Formula	Space group	Case	Functional	Remark	Result	observed
Ca3AsClBr2	No. 123	-	DFT-HSE06	-	theoretical VBM–CBM gap 2.6 eV	-
ScNbCu4Ga2	P4/mmm	-	rMS-RPBEl	-	electronic DOS in a window of about ±0.2 eV centered on the Fermi energy 0.644 states/eV per atom	-
UPTe	I4/mmm	-	DFT (LDA)	-	magnetic moment 0.5 μ_B/atom	saturation moment per atom = 0.4567 μB (5 K, spontaneous moment from easy-axis magnetisation)
Ca2Au4GaGe3	P-4m2	at 8 GPa	mBEEF	doubtful: the average over energy may be far from the value at the Fermi level itself, and can even change the other way	electronic DOS in a window of about ±0.2 eV centered on the Fermi energy 0.359 states/eV per atom	-
MnPd8	No. 139	spins alternating (001) planes	DFT-r2SCAN	-	volume 15 Å³ per atom	-
HfNi4S4	I-42m	-	PBEsol+DMFT	-	highest long-lived on-site d-electron moment in the paramagnetic (PM) phase 0.514 μ_B; largest unscreened (instantaneous) d-shell local moment 1.055 μ_B; quasiparticle mass enhancement factor m*/m_b 2.865	-
CoIr6Al	No. 123	-	DFT-r2SCAN	-	electronic DOS in a window of about ±0.4 eV centered on the Fermi energy 0.748 states/eV per atom	-
Sc2CI2	No. 164	-1.5% biaxial strain in the (0001) plane	HSE06+D3	-	lattice parameter a 3.578 Å; unit-cell parameter c 10.24 Å; mass density 5.203 g/cm³; mean nearest-neighbour distance 2.594 Å; smallest first-neighbour distance of scandium 2.382 Å; largest Sc–ligand distance in the first coordination shell 2.382 Å	-
MgCoIr2B	P4/mmm	-	DFT-r2SCAN	-	volume 13 Å³ per atom	-
β-CuCNS	R3m	-1% biaxial strain in the (10-10) plane	LMBJ	-	theoretical E_g (direct) 3.435 eV	CuCNS (rhombohedral beta-CuCNS, R3m): smallest direct gap = 3.84 eV (film, UV-vis absorption)
MnFe3Co	No. 107	-	PET-OMat-S (machine-learned potential)	-	G_VRH 86.15 GPa; Young's modulus (Voigt–Reuss–Hill average) 212.7 GPa; stiffness matrix element C11 213.3 GPa; stiffness matrix element C12 94.71 GPa; stiffness matrix element C13 94.02 GPa; stiffness matrix element C33 210.8 GPa	-
Rh10HfGe5	No. 6	-	MS-PBEl	-	electronic DOS in a window of about ±0.4 eV centered on the Fermi energy 0.463 states/eV per atom	-